Calculated properties

DFT-HSE06 predicts that the (001) surface of RbMnCl3·2H2O (P-1) (ending in H over Cl, from the bulk band edges) has an ionization potential of 6.16 eV.

DFT-r2SCAN gives the (101) face of Na$_{2}$SnO$_{3}$ (C2/c) (outermost layer O, subsurface Na$_{2}$SnO, from the bulk band edges) an ionization potential of 5.74 eV.

DFT-HSE06 predicts that the (10$\bar{1}$1) face of BaMgNiF$_{6}$ (P$\bar{3}$1c) (outermost layer F, subsurface F and Ni, from the bulk band edges) has an ionization potential of 8.00 eV.

DFT-r2SCAN predicts that the (001) surface of K3Zn2F7 (I4/mmm) (ending in F over K, from the bulk band edges) has an ionization potential of 5.64 eV.

DFT-HSE06 gives the (010) face of Cu$_{2}$GeO$_{3}$ (Cc) (outermost layer O, subsurface Cu, from the bulk band edges) an ionization potential of 5.85 eV.

DFT-HSE06 gives the (101) face of MgZnSn$_{2}$As$_{4}$ (I$\bar{4}$) (outermost layer a half layer of As, subsurface Zn, As and Sn, from the bulk band edges) an ionization potential of 5.02 eV.

DFT-HSE06 predicts that the (001) face of Na$_{2}$YMoO$_{4}$(PO$_{4}$) (Ibca) (outermost layer 2 O, subsurface Mo, from the bulk band edges) has an ionization potential of 8.68 eV.

DFT-HSE06 predicts that the (110) face of Ag$_{2}$Al$_{2}$SeS$_{3}$ (C2) (outermost layer S, subsurface Al, from the bulk band edges) has an ionization potential of 6.83 eV.

r²SCAN+rVV10 gives the (100) face of Sr$_{2}$GaAsSe$_{5}$ (Cmc2$_{1}$) (outermost layer Sr$_{2}$GaAsSe$_{5}$, subsurface Sr$_{2}$GaAsSe$_{5}$, from the bulk band edges) an ionization potential of 4.75 eV.

DFT-HSE06 predicts that the (110) face of C$_{7}$H$_{9}$BrCuN (C2/c) (outermost layer a half layer of H, subsurface H (out of CH), CH (out of C$_{2}$H), H, H, a half layer of C, C, C (out of C$_{2}$H), C (out of CH), 3 H, C, a half layer of H and C, from the bulk band edges) has an ionization potential of 4.19 eV.

DFT-r2SCAN gives the (101) surface of ZrGeO4 (I41/amd) (ending in Zr over 2 O, from the bulk band edges) an ionization potential of 6.69 eV.

DFT-r2SCAN gives the (001) face of Ba$_{3}$Ga$_{4}$O$_{9}$ (P$\bar{1}$) (outermost layer Ga, subsurface 3 O, Ba and BaGaO, from the bulk band edges) an ionization potential of 5.74 eV.

DFT-HSE06 gives a (010) slab of hübnerite (manganese tungsten oxide) (terminated by 2 O, with Mn beneath, from the bulk band edges) an ionization potential of 6.55 eV.

r²SCAN+rVV10 predicts that the (0001) face of AlGeTe$_{3}$ (P$\bar{3}$1m) (outermost layer 3 Te, subsurface Ge, from the bulk band edges) has an ionization potential of 5.53 eV.

DFT-r2SCAN gives the (001) surface of Zn2SnGeN4 (I-4) (ending in Zn (out of ZnSn) over 2 N, from the bulk band edges) an ionization potential of 5.06 eV.

r²SCAN+U gives a huntite-type terbium ferroborate(01-12) slab (O-terminated, with FeBO (out of TbFeB<sub>2</sub>O<sub>2</sub>), O and O beneath, from the bulk band edges) (remark: 4f levels left out) an ionization potential of 7.11 eV.

r²SCAN+rVV10 gives the (010) face of Mg$_{4}$Se$_{3}$S (Pmn2$_{1}$) (outermost layer Mg$_{2}$SeS, subsurface Mg$_{2}$Se$_{2}$, from the bulk band edges) an ionization potential of 6.59 eV.

DFT-HSE06 gives the (110) face of AgGaTeS (I2$_{1}$2$_{1}$2$_{1}$) (outermost layer S, subsurface AgGa, from the bulk band edges) an ionization potential of 5.98 eV.

DFT-HSE06 predicts that the (110) surface of ThTe2I2 (C2/m) (ending in I over Te, from the bulk band edges) has an ionization potential of 6.30 eV.

DFT-HSE06 gives the (112) surface of Tm2(C2O4)3·6H2O (P-1) (ending in 2 O over H, from the bulk band edges) (remark: 4f levels left out) an ionization potential of 7.91 eV.

DFT-HSE06 gives the (10$\bar{1}$) face of Sr$_{2}$LaSbO$_{6}$ (P2$_{1}$/c) (outermost layer O, subsurface O and O, from the bulk band edges) an ionization potential of 6.37 eV.

DFT-r2SCAN predicts that the (001) face of LuNiO$_{3}$ perovskite (P2$_{1}$/c) (outermost layer a half layer of O, subsurface LuO, from the bulk band edges) has an ionization potential of 5.87 eV.

r²SCAN+rVV10 predicts that the (101) surface of ottemannite Sn2S3 (Pnma) (ending in Sn over half a plane of S and 2 S, from the bulk band edges) has an ionization potential of 4.87 eV. Experimentally, Sn2S3 (Pnma) has an ionisation energy of 4.66 eV (single crystal, XPS valence band edge and secondary electron cutoff).

DFT-HSE06 predicts that the (11-20) surface of La2MgGeO6 (R-3) (ending in O over O and O, from the bulk band edges) has an ionization potential of 7.38 eV.